Simulation summary

At the TPSSh level, hexaiodobenzene (C6I6) (-2.25% biaxial strain in the (001) plane, other dimensions held) shows a calculated VBM–CBM gap of 1.86 eV.
At the AM05 level, Ti2V2CN3 in #65 (+2.4% uniaxial strain along [001]) shows a calculated VBM–CBM gap of 0.00 eV.
According to r2SCAN, CaPbAl2O5 in #8 has a calculated VBM–CBM gap of 2.56 eV.
According to GW (G0W0 from HSE06), MgCdZn4Te6 in #156 has a calculated VBM–CBM gap of 2.30 eV.
At the HSE06 level, CoSn in #12 shows a calculated VBM–CBM gap of 0.00 eV. When CoSn (P6/mmm) is measured, the band gap is 0 eV (metallic, no gap).
At the DD-RSH-CAM level, Rb2Cu2STe in #38 shows a calculated VBM–CBM gap of 3.43 eV.
According to HSE06+D3, CGa4F6O in #160 (at 1 GPa) has a calculated VBM–CBM gap of 4.23 eV.
At the DD-r²SCANH+SOC level, RbAu2PSe4 in I222 (+2.25% biaxial strain in the (001) plane, other dimensions held) shows a calculated VBM–CBM gap of 2.75 eV.